[r2SCAN+SOC] Sn₃TiS₆Te₂ [P3m1], uniaxially strained by -4.5% along [11-20], zero transverse strain: electronic density of states near the Fermi level (within about 0.4 eV) = 0.272 states/eV per atom
[HSE06] Ag₃LiPd₄Zr₄ [Imm2]: cell volume per atom = 18 Å3/atom
[PBEsol] AuAl4Si [P4/mmm]: minimum optical phonon frequency ω_min at the Γ point (imaginary modes negative) = 122.7 cm^-1
[r2SCAN+rVV10] GaAlSb₂O₈ [P2], under biaxial strain of +1% in the (001) plane, other dimensions fixed: total energy per atom referenced to zero strain = 3.179 meV atom⁻¹, mean in-plane stress σ∥ (positive = tensile) = 4.866 GPa
[DD-PBE0] Sn₃GeO₈ [P-4m2], under biaxial strain of -2% in the (110) plane: computed band gap = 3.9 eV
[HSE06] In₃Ga₃As₄Bi₂ [P3m1] (remark: doubtful: it includes the strain energy of another functional's geometry): heat of formation = -0.2 eV/atom
[r2SCAN+rVV10] BiFe₂SbO₈ [Immm], under uniaxial strain of +1.6% in the [100] direction: total magnetic moment per atom = 0.0 μB/atom
[AM05] NiNb₅ [P4/mmm]: bulk modulus B = 192 GPa
[r2SCAN+rVV10] MnNb₂Ti [Immm]: electronic density of states near the Fermi level (within about 0.2 eV) = 0.810 states/eV per atom, mean Fermi speed = 3.796 10⁵ m/s
[r2SCAN] Al₆P₃SbAs₂ [Cm]: heat of formation = -0.6 eV/atom
[rev-vdW-DF2] Cd₃PbSe₂Te₂ [Cm]: hole eff. mass (directional harmonic avg.) = 0.580 m0
[r2SCAN] lithium selenide [Fdd2]: static relative permittivity = 10
[SevenNet-0 (machine-learned potential)] Ir3Rh [P4/mmm]: heat of formation = 0.0 eV/atom
[PET-OMat-S (machine-learned potential)] In2Al2PSb3 [R3m], -1% biaxial strain in the (0001) plane: minimum optical phonon frequency ω_min at the Γ point (imaginary modes negative) = 27.26 cm^-1
[r2SCAN] AlAu₂Zn [P4/mmm]: crystallographic density Dx = 12.76 g/cm3, mean NN distance = 2.740 Å, cell length a = 4.428 Å, cell parameter along the c axis = 3.228 Å, average distance from the Zn site to its 8 nearest neighbors = 2.740 Å
[LDA] MgCuIn [F-43m]: cell volume per atom = 19 Å3/atom
[LDA] rocksalt chromium monocarbide (remark: doubtful): cell volume per atom = 8 Å3/atom
[HSE03] Hf₃ZrC₄ [Cmmm]: electronic density of states near the Fermi level (within about 0.2 eV) = 0.105 states/eV per atom
[LDA] HgBeS₂ [I-42d]: energy per atom referenced to the P-4m2 structure = -53.54 meV atom⁻¹
[r2SCAN] Ga₂In₃As₅ [I-4m2]: cell volume per atom = 26 Å3/atom
[vdW-DF-cx] pyrophanite (MnTiO3) [R-3]: total magnetic moment per atom = 0.0 μB/atom
[PBEsol0] GaLu₃O₆ [Cmc2₁], pressure: 12 GPa: computed band gap = 6.0 eV
[PBEsol] Mo₂WTaC₄ [Pmm2]: heat of formation = -0.2 eV/atom
[r2SCAN] LaPtCu4 [F-43m]: computed band gap = 0.0 eV
[r2SCAN+rVV10] ScRh2Pt [P4/mmm]: cell volume per atom = 15 Å3/atom
[PBEsol] Al₂Ga₂InSb₅ [I-4m2]: minimum optical phonon frequency ω_min at the Γ point (imaginary modes negative) = 36.61 cm^-1, average lattice thermal conductivity at room temperature = 12.13 W m⁻¹ K⁻¹, lattice thermal conductivity perpendicular to the c axis at room temperature = 14.17 W m⁻¹ K⁻¹, orientation-averaged phonon thermal conductivity at room temperature for isotopically pure material = 12.25 W m⁻¹ K⁻¹
[HSE06] AuTi₃N [Pm-3m] (remark: doubtful: the cells may be in different spin or electronic states, so their differences needn't come from the stated change): electronic density of states near the Fermi level (within about 0.2 eV) = 0.588 states/eV per atom, spin polarization around the Fermi energy = 45.47 %, maximum spin magnetic moment on a single atom = 0.127 Bohr magnetons
[PBEsol] Na₂KCsSe₂ [P4mm]: bulk modulus B = 21 GPa
[HSE06] KNaAu2Se2 [Amm2] (remark: without LO-TO splitting): ω_max(Γ) = 234 cm^-1
[PBEsol+SOC] FeGa [Pm-3m], on the lattice of FeAl: total magnetic moment per atom = 0.3 μB/atom
[optPBE-vdW] silicon-III: cell volume per atom = 19 Å3/atom [measured: volume = 18.26 Å³/atom (diffraction)]
[rVV10] Pt4S3Se3Te2 [P3m1]: shear modulus (VRH average) = 21.92 GPa, Hill-averaged Young's modulus = 56.90 GPa, c11 = 128.7 GPa, c12 = 49.28 GPa, c13 = 26.14 GPa, c33 = 41.11 GPa